First-principles data

When As2La8S3Sb3 (C2/m, #12) is calculated with DFT-r2SCAN, the volume is 30.4 Å³/atom. When ordered RhIn0.125Ga0.125Al0.75 (I4/mmm, #139) is calculated with PET-MAD-S 1.6 (machine-learned potential), the shear modulus (Hill average) is 93.05 GPa, the Young's modulus (Hill average) is 237.5 GPa, the highest zone-centre vibration of the computed cell is 372.6 cm⁻¹, the energy of mixing from Rh4GaAl3 and Rh4InAl3 in the P4/mmm structure is 2.607 meV/atom, the Poisson's ratio (Hill average) is 0.276 and the longitudinal speed of sound in a polycrystal is 5.827 km/s. When Fe2NiPdPt2 (Cm, #8) is calculated with DFT-PBEsol, the shortest distance between two atoms is 2.601 Å. When the (100) surface of Co4Ga3V (I4/mmm, #139) (d_slab = 8.0 Å) is calculated with DFT-PBEsol, the net moment is 0.00 μB/atom. We ran optB88-vdW on neutral N in an interstitial position in zirconium triiodide (ZrI3) (P-31m, #162) (24 atoms per supercell) and found that its net spin moment of the cell is 1 μB and its largest spin moment on one atom is 0.294 μB. We ran DFT-r2SCAN on the (110) surface of HNZr (F-43m, #216) (d_slab = 7.0 Å) and found that its surface energy is 1.40 J/m2. We ran DFT-r2SCAN on Co2N (P-31m) and found that its volume is 8.8 Å³/atom. Measurements on Co2N (Pnnm) find a volume of 9.52 Å³/atom (diffraction). We ran DFT-PBEsol on B19 TiPd (Pmma) and found that its volume is 15.1 Å³/atom. In the lab, TiPd (Pm-3m) shows a volume of 16.08 Å³/atom (diffraction). We ran revTPSS on the (010) surface of lithium aluminum selenide (LiAlSe2) (Pna2_1, #33) (d_slab = 4.1 Å) and found that its computed smallest direct gap is 3.584 eV. When bulk LiAlSe2 (Pna21) is measured, the band gap is 3.6 eV (powder, optical band gap). When substitutional W on the Ru site in ruthenium diboride (RuB2) (Pmmn, #59) (site fraction 1/8) is calculated with DFT-PBEsol, the density of states within about 0.4 eV of the Fermi level is 0.205 states/eV per atom. We ran HISS on In2La3Zn (P-3m1, #164) and found that its density of states within about 0.4 eV of the Fermi level is 0.608 states/eV per atom. When the neutral As vacancy (next to 2 Ga and 2 In) in AlAs6Ga3In2 (P2, #3) (24-atom supercell, referenced to the pure elements) is calculated with WC (remark: doubtful: it includes the strain energy of another functional's geometry), the defect formation energy is 2.48 eV. We ran DFT-PBEsol on the (10-10) surface of Pd6AlSn2 (P-62m) (18.2 Å film) and found that its work function is 4.68 eV. When the (100) surface of Au5Ag4 (I4/mmm) (8.6 Å film) is calculated with DFT-PBEsol, the density of states within about 0.2 eV of the Fermi level is 0.324 states/eV per atom. We ran r2SCAN+D3(BJ) on ZnO (Pnma) and found that its volume is 11.9 Å³/atom. Experiment gives ZnO (P63mc) a volume of 11.90 Å³/atom (293 K, diffraction). We ran DFT-PBEsol on Cs2CaI3Cl (Immm) (remark: doubtful: the cell and its end members may not have kept one structure) and found that its energy of mixing from Cs2CaI4 and Cs2CaCl4 in the I4/mmm structure is -14.74 meV/atom. When the neutral O vacancy in Ba2BiO6Yb (R-3, #148) (30 atoms per supercell) is calculated with DFT-r2SCAN, the mean outward shift of the defect site's first shell of neighbours is 0.002 Å and the largest shift of a host atom is 0.343 Å. We ran DFT-HSE06 on substitutional Re on the Zr site in rocksalt zirconium nitride (Fm-3m, #225) (site fraction 1/16) and found that its density of states within about 0.4 eV of the Fermi level is 0.283 states/eV per atom. We ran PET-OMat-S (machine-learned potential) on CGa2Ti6 (Fm-3m, #225) and found that its energy of formation is -0.48 eV/atom. When substitutional Zn on the Cu site (next to 8 Al, 1 Cu and 5 Ir) in Al8Cu3Ir2Ni3 (P4mm, #99) (site fraction 1/6) is calculated with DFT-HSE06, the density of states within about 0.4 eV of the Fermi level is 0.252 states/eV per atom. We ran DFT (LDA) on the (110) surface of MnRu2As (Fm-3m) (4.2 Å film) and found that its net moment is 0.74 μB/atom. We ran BEEF-vdW on the (100) surface of C6Hf2Nb3Ti (C2/m, #12) (d_slab = 14.3 Å) and found that its computed band gap is 0.00 eV. When a (100) surface slab of Ag2Pd5Sc (thickness ≈ 8 Å, indexed as {110} in the underlying tetragonal cell) is calculated with HSE12, the work function is 4.51 eV. When substitutional Hf on the Cu site in lanthanum cuprate (La2CuO4) (Cmce, #64) (site fraction 1/4) is calculated with HSE12s, the density of states within about 0.4 eV of the Fermi level is 0.089 states/eV per atom. When substitutional Sb on the Te site in Hg3STe2 (C2, #5) (site fraction 1/8) is calculated with vdW-DF2 (remark: doubtful: it includes the strain energy of another functional's geometry), the substitution energy is 0.76 eV. We ran MACE-MPA-0 (machine-learned potential) on AlPtSr2 (R3m, #160) and found that its shear modulus (Hill average) is 9.25 GPa, its Young's modulus (Hill average) is 24.55 GPa, its elastic constant C11 is 46.78 GPa, its elastic constant C12 is 27.25 GPa, its elastic constant C13 is 11.91 GPa and its elastic constant C33 is 29.51 GPa. When the neutral Ti self-interstitial in RbSe8Ti5 (C2/m, #12) (28-atom supercell, referenced to the pure elements) is calculated with r2SCAN+SOC (remark: doubtful: it includes the strain energy of another functional's geometry), the defect formation energy is -0.06 eV. We ran DFT-PBEsol on the neutral Zn vacancy (site 2 of 7) in S6SeZn7 (R3m, #160) (42 atoms per supercell) (remark: doubtful: the moment doesn't fit the electron count, so bands are partly filled on this k-mesh) and found that its computed widest gap near the Fermi level is 1.641 eV and its computed gap between filled and empty levels is 0.000 eV. We ran DFT (LDA) on substitutional Ag on the Mg site in CHf2Mg (P6_3/mmc, #194) (site fraction 1/8) and found that its density of states within about 0.4 eV of the Fermi level is 0.669 states/eV per atom. When the neutral Ni vacancy (site 3 of 3) in Ni5Si (Cmmm, #65) (36 atoms per supercell) is calculated with DFT-HSE06, the density of states within about 0.4 eV of the Fermi level is 0.276 states/eV per atom, the spin polarisation near the Fermi level is -8.62 % and the largest spin moment on one atom is 0.852 μB. We ran DFT (LDA) on the (11-20) surface of 3R-calcium digermanide (d_slab = 9.9 Å) and found that its density of states within about 0.2 eV of the Fermi level is 0.544 states/eV per atom. We ran DFT-HSE06 on substitutional Pb on the Sn site in ordered BeSnP0.5As1.5 (C2, #5) (10% Pb doping) and found that its computed widest gap near the Fermi level is 1.218 eV and its computed gap between filled and empty levels is 1.218 eV.